Simulation summary

LiRbS [P4/nmm]
functional: r2SCAN
ΔE$_{rxn}$ for S(s) loss: 3.81 eV per S atom
first-step mass loss due to S release: 12.9 %

CuInSiTe$_4$ [I-4]
functional: r2SCAN+rVV10
shear modulus G: 21 GPa
Young's modulus: 53 GPa

CuFe$_2$O$_{12}$V$_3$ [P-1]
functional: r2SCAN+U
shear modulus G: 40 GPa
Young's modulus: 106 GPa

bismuth sodium titanate [R3], (10-11) face
functional: r2SCAN
surface energy per unit area: 1.06 J m⁻²

B$_2$Fe$_5$Y [Immm]
functional: r2SCAN
crystal density: 6.87 g/cm³
E$_{hull}$ (compound itself excluded from the hull): 27 meV per atom
atomization energy per atom: 5.19 eV per atom
total density of states (TDOS) at E$_F$: 0.37 per eV per atom

AgF$_6$Li$_2$ [P4$_2$/mnm], (101) face
functional: r2SCAN
E$_{vac}$ − E$_{VBM}$: 8.24 eV

BaTe2O6 [Cmcm]
functional: r2SCAN
shear modulus G: 38 GPa
Young's modulus: 100 GPa

strontium nickel tungstate [P2$_1$/c]
functional: r2SCAN
heat of formation: -2.64 eV per atom

Ga$_5$LaPt$_2$ [Immm]
functional: r2SCAN
crystal density: 9.78 g/cm³
E$_{hull}$ (compound itself excluded from the hull): 47 meV per atom
atomization energy per atom: 4.45 eV per atom
total density of states (TDOS) at E$_F$: 0.28 per eV per atom

TbCuSi2 [Cmcm], (021) surface
functional: r2SCAN
WF: 2.98 eV

Ag$_2$SiTe$_3$ [Imm2]
functional: r2SCAN+rVV10
V/N: 29.9 Å3/atom

AgSn4Se8 [R-3m]
functional: r2SCAN+rVV10
magnetic moment per atom: 0.00 μB per atom

Rb3ZnH5 [I4/mcm]
functional: HSE06
calculated lowest direct bandgap: 4.39 eV

Ba$_3$N$_4$W [Pbca]
functional: r2SCAN
V/N: 21.7 Å3/atom

Cs2NaSb [Fm-3m]
functional: r2SCAN+rVV10
V/N: 45.6 Å3/atom

AlCuSeTe [Cc]
functional: DD-r2SCANH with spin-orbit coupling
minimum direct energy gap less the fundamental gap with the dielectric-dependent hybrid DD-r²SCANH: 0.00 eV

Cd$_3$SSe$_2$ [P3m1]
functional: HSE06
calculated lowest direct bandgap: 1.59 eV

magnesium phosphide [Ia-3]
functional: r2SCAN
magnetic moment per atom: 0.00 μB per atom

AlCdSSb [R3m]
functional: r2SCAN+rVV10
crystal density: 4.51 g/cm³
E$_{hull}$ (compound itself excluded from the hull): 36 meV per atom
atomization energy per atom: 3.29 eV per atom

B$_2$GaLuO$_6$ [R-3]
functional: HSE06
calculated energy band gap: 6.88 eV

KLiTe [P4/nmm]
functional: r2SCAN, at 300 K with vibrations
phonon-corrected volume V at 300 K from the r2SCAN meta-GGA: 30.96 Å3/atom
lab value: volume 30.12 Å³/atom (diffraction)

AgAlO$_4$Si [P6$_3$]
functional: PBE0
V/N: 13.4 Å3/atom

hexagonal potassium antimonide
functional: r2SCAN
V/N: 43.0 Å3/atom
lab value: volume 42.02 Å³/atom (diffraction)

A15 PdV$_3$
functional: PBEsol
crystal density: 8.03 g/cm³
E$_{hull}$ (compound itself excluded from the hull): 5 meV per atom
total density of states (TDOS) at E$_F$: 1.83 per eV per atom

AsCa$_4$OSb [I4mm]
functional: HSE06
calculated energy band gap: 1.79 eV

Cu$_2$Pt [P-3m1]
functional: r2SCAN
crystal density: 13.70 g/cm³
E$_{hull}$ (compound itself excluded from the hull): 56 meV per atom
atomization energy per atom: 4.60 eV per atom
total density of states (TDOS) at E$_F$: 0.34 per eV per atom

CoSe$_4$V$_2$ [C2/m]
functional: r2SCAN
shear modulus G: 44 GPa
Young's modulus: 109 GPa

FeIr4 [I4/m]
functional: r2SCAN
crystal density: 19.76 g/cm³
E$_{hull}$ (compound itself excluded from the hull): 19 meV per atom
atomization energy per atom: 6.71 eV per atom
total density of states (TDOS) at E$_F$: 0.74 per eV per atom

ReW$_3$ [Fm-3m]
functional: r2SCAN
V/N: 15.6 Å3/atom

half-Heusler BiNiY, (210) face, no spin
functional: r2SCAN+rVV10
surface energy per unit area: 1.49 J m⁻²

Cu$_2$NiO$_6$Te [I2$_1$2$_1$2$_1$]
functional: r2SCAN+U
shear modulus G: 66 GPa
Young's modulus: 174 GPa

α-sodium antimony disulfide
functional: r2SCAN+rVV10
V/N: 23.6 Å3/atom
lab value: NaSbS2 (P-1): volume 23.95 Å³/atom (diffraction)